Simulation summary

r²SCAN+rVV10 run on HPbSI in C2/m finished: mean distance from S to its nearest neighbour = 1.347 Å
PBEsol run on Zr4C3N in Cmmm finished: volume = 12.5 Å³/atom
DD-PBE0 run on LiZrIrSi in F-43m finished: calculated smallest direct gap = 2.377 eV
r²SCAN+D3(BJ)-ATM run on BeO2 in Pa-3, -1% biaxial strain parallel to (001) finished: lowest optical phonon at the zone centre (negative if imaginary) = 336.6 cm⁻¹, mean electronic relative permittivity = 3.524, long-wavelength refractive index (mean over directions) = 1.877
PET-OMat-S (machine-learned potential) run on CsCuCdSe2 in Cmme finished: volume = 31.3 Å³/atom
PBEsol run on Ti2Ge5C7 in R3m, -1.2% biaxial strain in the (0001) plane finished: lowest optical phonon at the zone centre (negative if imaginary) = 48.05 cm⁻¹, mean electronic relative permittivity = 11.11, long-wavelength refractive index (mean over directions) = 3.333
WC run on Na3As-type Na3Sb, pressure: 4 GPa finished: volume = 25.2 Å³/atom [experiment: Na3Sb (P63/mmc) at ambient pressure: volume 29.48 Å³/atom (diffraction)]
PET-MAD-S 1.6+D3(BJ) (machine-learned potential) run on HHgCl3 in P-1 finished: formation energy = -0.73 eV/atom